Formula, Space group, Case, Theory, Remark, Result, experimental value
Heusler TiRu2Al, -, -, DFT-LDA, doubtful, DOS within ~0.4 eV of E_F 0.713 states/eV per atom, -
orthorhombic TiNiSi2, Pmmn, "neutral Ti vacancy defect, 32-site supercell", GGA-PBE, -, DOS within ~0.4 eV of E_F 0.467 states/eV per atom, -
tetragonal Sr3Fe2O5Br2, I4/mmm, -, r²SCAN+rVV10, not the ground state, DOS within ~0.4 eV of E_F 0.163 states/eV per atom; degree of spin polarisation around E_F -52.83 %; maximum site-projected spin moment 3.610 Bohr magnetons, "ordered moment = 4.08 μB (for Fe, 4 K, neutron powder diffraction)"
monoclinic PbGeSi, C2, -, GGA-PBE, -, DOS within ~0.4 eV of E_F 0.302 states/eV per atom, -
Nb3In, Pm-3n, -, GGA-PBEsol, -, DOS within ~0.4 eV of E_F 1.300 states/eV per atom, -
MoReS2Te2, Imm2, -, GGA-PBE, -, DOS within ~0.4 eV of E_F 0.388 states/eV per atom, -
rhombohedral TaS2, R-3m, "neutral O interstitial, 24-site supercell", PBE+D3(BJ), -, DOS within ~0.4 eV of E_F 0.411 states/eV per atom, -
PtSeTe, P3m1, "neutral Se-on-Te antisite, 27-atom cell", GGA-PBE, doubtful, DOS within ~0.4 eV of E_F 0.312 states/eV per atom, -
trigonal ThHf3Pd12, P-3m1, -, GGA-PBEsol, -, DOS within ~0.4 eV of E_F 0.181 states/eV per atom; excess enthalpy over a mechanical mixture of P63/mmc ThPd3 and P63/mmc HfPd3 20.53 meV per atom, -
orthorhombic CaSi2, Fddd, -, GGA-PBEsol, doubtful, DOS within ~0.4 eV of E_F 0.271 states/eV per atom, -
HfNbSiGeO8, I-4m2, "N substituting for O (next to 1 Si), 4.17% N", vdW-DF-C09, -, DOS within ~0.4 eV of E_F 0.234 states/eV per atom, -
RuIr2NiAl4, R-3m, "Fe substituting for Al (next to 4 Ir, 1 Ni and 3 Ru), 6.25% Fe", GGA-PBEsol, -, DOS within ~0.4 eV of E_F 0.414 states/eV per atom; degree of spin polarisation around E_F -11.16 %; net spin magnetization integrated over the cell 3.507 Bohr magnetons; maximum site-projected spin moment 2.926 Bohr magnetons, -
β-Zr, Im-3m, -, GGA-PBE, -, "DOS within ~0.4 eV of E_F 1.890 states/eV per atom; Drude ħω_p (rms average over x, y and z) 6.382 eV; direction-averaged resistivity scaling figure of merit (ρ_0λ) 5.655 10⁻¹⁶ Ω m²", -
cubic ScRh3B, Pm-3m, -, LAK, -, DOS within ~0.4 eV of E_F 0.494 states/eV per atom, -
CsCl-type LiPd, -, "Ag atom occupying a Pd lattice site, on 1 of 16 sublattice sites", GGA-PBEsol, -, DOS within ~0.4 eV of E_F 0.296 states/eV per atom, -
LaIrSi3, I4mm, "neutral Ir vacancy, 25-atom cell", r²SCAN, -, DOS within ~0.4 eV of E_F 0.322 states/eV per atom, -